compound, symmetry, case, functional, remark, result, experiment
Ni₃Co, "P6₃/mmc, #194", -, r²SCAN, -, volume per atom 10.6 A^3/atom, -
CF4, C2/c, at 4 GPa, PET-OMAD-S+D3(BJ) (machine-learned potential), -, volume per atom 10.4 A^3/atom, CF4 (C2/c) at ambient pressure: volume 13.28 Å³/atom (diffraction)
Hf2ZrWNi2Si6, Cm, -, r²SCAN, -, volume per atom 15.3 A^3/atom, -
YPd₂Pb₂, "I4/mmm, #139", -, r²SCAN, -, volume per atom 23.8 A^3/atom, -
MoSe3, Pnma, -, rev-vdW-DF2, -, density ρ 5.350 g/cm^3; average distance from each atom to its closest neighbor 2.359 Å; cell length a 13.21 Å; b 4.753 Å; cell length c 6.580 Å; first-shell ⟨d⟩ at the Se site 2.429 Å, -
Nb3Zr3VBi2, P-62m, -, HSE06, -, volume per atom 20.7 A^3/atom, -
RhPd₄Zn₅, "P4/mmm, #123", -, MACE-MPA-0 (machine-learned potential), -, polycrystalline shear modulus in the Voigt-Reuss-Hill approximation 40.24 GPa; Hill-averaged Young's modulus 109.9 GPa; C11 156.2 GPa; C12 125.8 GPa; C13 127.7 GPa; C33 151.1 GPa, -
Ti₃V₃Ir₂, "R32, #155", -, HISS, -, theoretical band gap 0.00 eV, -
HfSnPtSe6, P3m1, -, rev-vdW-DF2, -, volume per atom 24.1 A^3/atom, -
L12 titanium trialuminide, -, "biaxial ε∥ = -0.75%, (001) plane", MACE-MPA-0 (machine-learned potential), -, E(ε) − E(0) 1.032 meV per atom; half-trace of the in-plane stress tensor (compression negative) -1.443 GPa, -
PdTaF6, Fm-3m, at 4 GPa, SOGGA, -, volume per atom 17.9 A^3/atom, -
Hf₂SnS₅Se, "P3m1, #156", "biaxial ε∥ = -1.5%, (0001) plane", TASK, -, CBM effective mass 0.51 m_0, -
bromoform (CHBr3), P63, -, rVV10, doubtful, directionally averaged hole effective mass (harmonic mean) 1.204 m_0, -
CoNi₅, "C2/m, #12", "biaxial ε∥ = -1%, (001) plane", PBEsol+DMFT, -, largest lasting magnetic moment of any d shell in the paramagnetic regime 1.243 μ_B; largest instantaneous d-shell moment m_inst 1.737 μ_B; quasiparticle mass enhancement 1/Z 2.437, -
CsRbMgI₄, "Cmcm, #63", -, r²SCAN, -, total energy with respect to the I4mm-ordered phase 0.450 meV per atom, -
AuCuSO, "R3m, #160", -, EV93, -, theoretical band gap 0.00 eV, -
LiRuO3, R3c, -, AM05, -, density of states within about 0.4 eV of the Fermi energy 0.605 states/eV per atom, -
Mg₂Al₂O₅, "P6₃/mmc, #194", -, MACE-MPA-0 (machine-learned potential), -, volume per atom 10.5 A^3/atom, -
Co₂Cu₃Fe₃, "Pm, #6", -, r²SCAN, -, heat of formation 0.08 eV atom⁻¹, -
TaMo₃, "Immm, #71", +1% strain applied along the [001] axis, r²SCAN, -, theoretical band gap 0.00 eV, -
CoAg₄Al₃, "R3m, #160", "AFM, alternating (0001) planes", GGA-PBEsol, -, density of states within about 0.4 eV of the Fermi energy 0.430 states/eV per atom; largest single-site spin moment (m_max) 0.599 μ_B; total energy with respect to the ferromagnetically initialised solution 14.65 meV per Co atom, -
MgSbSe₃, "R3̄, #148", -, TM, -, directionally averaged hole effective mass (harmonic mean) 0.973 m_0, -
C4H8N3O4As, P1, at 2 GPa, HSE06+D3(BJ), doubtful, CBM effective mass 2.20 m_0, -
PbSnBi₂, "I4̄2d, #122", -, LDA, -, density of states within about 0.2 eV of the Fermi energy 0.701 states/eV per atom, -
Sc₂Ti₆N, "Fm3̄m, #225", -1.5% strain applied along the [001] axis, r²SCAN, -, density of states within about 0.2 eV of the Fermi energy 1.196 states/eV per atom; E(ε) − E(0) 0.526 meV per atom; tension-positive uniaxial stress -0.653 GPa, -
BaSrMnO₄, "I4mm, #107", -, HSE06, -, heat of formation -2.41 eV atom⁻¹, -
NbIrSi, "F4̄3m, #216", -, LDA, -, minimum optical phonon frequency ω_min at the Γ point (imaginary modes negative) 236.5 cm⁻¹, -
SrCrSi4O10, P4/ncc, -, HSE06, -, net magnetic moment μ 0.25 μ_B/atom, -
MoRuCo, "Amm2, #38", -, LAK, doubtful: it includes the strain energy of another functional's geometry, heat of formation 0.30 eV atom⁻¹, -
skippenite (Bi2Se2Te), R-3m, -, rev-vdW-DF2, -, directionally averaged hole effective mass (harmonic mean) 0.176 m_0, -
SiHBr₃, "P6₃, #173", at 2 GPa, HSE06+D3, -, minimum optical phonon frequency ω_min at the Γ point (imaginary modes negative) 43.36 cm⁻¹, -
Fe₃In₂B₂, "Cmmm, #65", "AFM, alternating (100) planes", TM, doubtful: it includes the strain energy of another functional's geometry, energy relative to the ferromagnetically initialized state 26.30 meV per Fe atom, -